crystal & symmetry & theory & V_0 (RPA) [A^3/atom] & measured \\
\hline
tetragonal HgBeSiS4 & I-4 & the RPA on the volume (on PBEsol's orbitals) & 19.90 & - \\
monoclinic Li8Sb2O9 & C2/m & the RPA on the volume (on PBEsol's orbitals) & 9.54 & - \\
hexagonal RbBr & P63/mmc & the RPA on the volume (on PBEsol's orbitals) & 40.06 & RbBr (Fm-3m): volume = 40.65 Å³/atom (diffraction) \\
natisite-type Li2TiSiO5 & - & the RPA on the volume (on PBEsol's orbitals) & 10.13 & - \\
Li4GeO3(O2) & Pm & the RPA on the volume (on PBEsol's orbitals) & 8.47 & - \\
MgPo & F-43m & the RPA on the volume (on PBEsol's orbitals) & 35.99 & - \\
zinc-blende ZnSe & F-43m & the RPA on the volume (on PBEsol's orbitals) & 22.78 & volume = 22.76 Å³/atom (diffraction) \\
rhombohedral LiNbN2 & R-3m & the RPA on the volume (on PBEsol's orbitals) & 10.35 & - \\
triclinic Na4SiO4 & P-1 & the RPA on the volume (on PBEsol's orbitals) & 12.79 & volume = 12.71 Å³/atom (diffraction) \\
B1 BaTe & - & the RPA on the volume (on PBEsol's orbitals) & 42.94 & volume = 42.62 Å³/atom (diffraction) \\
orthorhombic Ba4InNbO8 & Cmmm & the RPA on the volume (on PBEsol's orbitals) & 16.51 & - \\
NaScTi2O6 & P21/m & the RPA on the volume (on PBEsol's orbitals) & 10.42 & - \\
monoclinic KIn5S8 & C2/m & the RPA on the volume (on PBEsol's orbitals) & 23.39 & - \\
monoclinic Li4AlSbO6 & C2 & the RPA on the volume (on PBEsol's orbitals) & 8.90 & - \\
rhombohedral BeMoN2 & R3m & the RPA on the volume (on PBEsol's orbitals) & 8.82 & - \\
rocksalt BaO & Fm-3m & the RPA on the volume (on PBEsol's orbitals) & 21.23 & - \\
monoclinic Li3Sc(BO3)2 & P21/c & the RPA on the volume (on PBEsol's orbitals) & 9.59 & volume = 9.69 Å³/atom (293 K, diffraction) \\
rhombohedral Ba2PI & R-3m & the RPA on the volume (on PBEsol's orbitals) & 39.61 & - \\
orthorhombic Al2Se2S & Imm2 & the RPA on the volume (on PBEsol's orbitals) & 23.91 & - \\
CsLiF2 & C2/c & the RPA on the volume (on PBEsol's orbitals) & 17.77 & volume = 17.88 Å³/atom (diffraction) \\
monoclinic LiCuO2 & C2/m & the RPA on the volume (on PBEsol's orbitals) & 9.43 & - \\
Cu2ZnB2S5 & C2221 & the RPA on the volume (on PBEsol's orbitals) & 15.15 & - \\
rhombohedral Tl3AsS3 & R3m & the RPA on the volume (on PBEsol's orbitals) & 26.61 & volume = 26.41 Å³/atom (diffraction) \\
CsLuS2 & R-3m & the RPA on the volume (on PBE's orbitals) & 27.68 & - \\
Rb2SiAs2 & Ibam & the RPA on the volume (on PBEsol's orbitals) & 31.97 & - \\
sulvanite Cu3NbSe4 & - & the RPA on the volume (on PBEsol's orbitals) & 22.48 & - \\
MgIn2Po4 & I-4 & the RPA on the volume (on PBEsol's orbitals) & 36.93 & - \\
triclinic Li4GeO4 & P-1 & the RPA on the volume (on PBEsol's orbitals) & 9.82 & Li4GeO4 (Cmcm): volume = 9.60 Å³/atom (diffraction) \\
layered perovskite LiLaTiO4 & - & the RPA on the volume (on PBEsol's orbitals) & 12.24 & volume = 12.28 Å³/atom (diffraction) \\
rhombohedral RaBaTe2 & R-3m & the RPA on the volume (on PBEsol's orbitals) & 44.71 & - \\